DFT results

formula; symmetry; case; functional; remark; net magnetic moment [μB per atom]; observed
Fe3Zr2Ge; P6_3/mmc; -2.4% biaxial strain in the (0001) plane; LDA; -; 0.59; -
ReMoTe4; P-6m2; -; PW91; -; 0.12; -
GaCrF5; Immm; +4.5% biaxial strain in the (010) plane; PBE; -; 0.57; -
MnCo; R-3m; +1.2% shear strain between [11-20] and [0001]; LDA (VWN); doubtful; 0.00; -
V2Sr3O6; C2/m; -; r2SCAN; -; 0.36; -
CoMnB2; I-4m2; -; PBE; -; 0.37; Co0.5Mn0.5B (alloy, Pnma): saturation moment per atom = 0.4245 μB (VSM)
NiOCl; -; freestanding sheet; PBE; -; 0.22; -
VGe3; Pm-3n; +2.4% uniaxial strain along [111]; RPBE; -; 0.40; -
CoFe3V5Sb4; R3m; -; PBE; -; 0.00; -
ReMo2NbS8; P3m1; -; PBE; -; 0.02; -
CrSb2 (chromium diantimonide); Pnnm; -; LDA; -; 0.67; CrSb2 (I4/mcm): saturation moment per atom = 0.4 μB (saturation moment)
tau-boride Co21Ta2B6; -; -; PBE; -; 0.64; -